1. CaAuSb (P63mc): GGA-PBEsol volume 24 Å³ per atom [experiment: CaAuSb (P63/mmc): volume 23.85 Å³/atom (diffraction)]
2. LiInSSe (I212121), [100] axis strained uniaxially by -3%: PET-MAD-S 1.6 (machine-learned potential) volume 24 Å³ per atom
3. TiFe5 (Cmmm): GGA-PBEsol (remark: doubtful: it relaxed to a cell whose proportions differ from the given one's by over 8%) volume 11 Å³ per atom
4. Ga3SbN3As (P3m1): BLYP volume 16 Å³ per atom
5. Y-Ru-Ni compound Y3Ru2Ni (P4/mmm), +1% equibiaxial strain in (110): GGA-PBEsol volume 19 Å³ per atom
6. delta-AuSn: GGA-PBEsol volume 23 Å³ per atom [experiment: volume 22.35 Å³/atom (diffraction)]
7. hexagonal GaN, +2% equibiaxial strain in (10-10): GGA-PBEsol volume 12 Å³ per atom [experiment: unstrained GaN (P63mc): volume 11.52 Å³/atom (diffraction)]
8. Cs4In4PoTe3 (I4mm): r²SCAN+rVV10 volume 43 Å³ per atom
9. SrSnHgO2Cl2 (Cm): MACE-MPA-0 (machine-learned potential) volume 22 Å³ per atom
10. Cu-Au-Sn compound Cu3Au2Sn (C2/m), -1% equibiaxial strain in (010): PET-OMAD-S (machine-learned potential) volume 15 Å³ per atom
11. dysprosium platinum antimonide DyPtSb (F-43m): GGA-PBEsol volume 23 Å³ per atom
12. titanium nitride TiN (R3m): MACE-MPA-0 (machine-learned potential) volume 10 Å³ per atom [experiment: TiN (Fm-3m): volume 9.49 Å³/atom (diffraction)]
13. InGa3AsSb3 (R3m): GGA-PBEsol volume 29 Å³ per atom
14. lithium yttrium arsenide Li3YAs2 (C2/m): WC volume 17 Å³ per atom
15. titanium germanide TiGe (Cmcm): PET-OMAD-S (machine-learned potential) volume 17 Å³ per atom
16. LaFe2C2 (Fmmm): MACE-MPA-0 (machine-learned potential) volume 12 Å³ per atom
17. La-Au-Zn-Al compound LaAu2ZnAl2 (P-3m1): GGA-PBEsol volume 20 Å³ per atom
18. zinc mercury selenide Zn3HgSe4 (P-43m): LDA volume 23 Å³ per atom
19. rock salt ZrC (Fm-3m): GGA-PBEsol volume 13 Å³ per atom [experiment: volume 12.98 Å³/atom (298 K, diffraction)]
20. Sr2Ca2SbBiO (I4mm): GGA-PBEsol volume 27 Å³ per atom
21. indium gallium aluminum nitride In3GaAlN5 (R3m), -1.5% equibiaxial strain in (10-10): B3LYP volume 14 Å³ per atom
22. calcium yttrium sulfide Ca2YS3 (P-3m1), [0001] axis strained uniaxially by -3%: PET-OMat-S (machine-learned potential) volume 22 Å³ per atom
23. W6AlGa2C3 (Cm): SG4 volume 13 Å³ per atom
24. Sn2GeSi (R3m), +3% equibiaxial strain in (0001): r²SCAN volume 29 Å³ per atom
25. Nb-Co compound NbCo5 (Cmmm): r²SCAN+rVV10 volume 12 Å³ per atom
26. LaCoPt2Al2 (Cccm): GGA-PBEsol volume 17 Å³ per atom
27. magnesium mercury oxide Mg3HgO4 (C2/m): r²SCAN volume 11 Å³ per atom
28. aluminum tungsten oxide Al2WO6 (P-31m), -1.2% equibiaxial strain in (0001): GGA-PBEsol volume 9 Å³ per atom
29. AlBN2 (Pmc21), -1% biaxial strain in the (001) plane: CHGNet 0.3.0 (machine-learned potential) volume 8 Å³ per atom
30. aluminum nitride AlN (Fm-3m), [111] axis strained uniaxially by +1.6%: MEAM (force field) volume 9 Å³ per atom [experiment: unstrained AlN (P63mc): volume 10.43 Å³/atom (diffraction)]
31. potassium silver chloride KAg2Cl3 (Immm): LDA volume 23 Å³ per atom
32. Ta2SiP (P4mm): rVV10 volume 16 Å³ per atom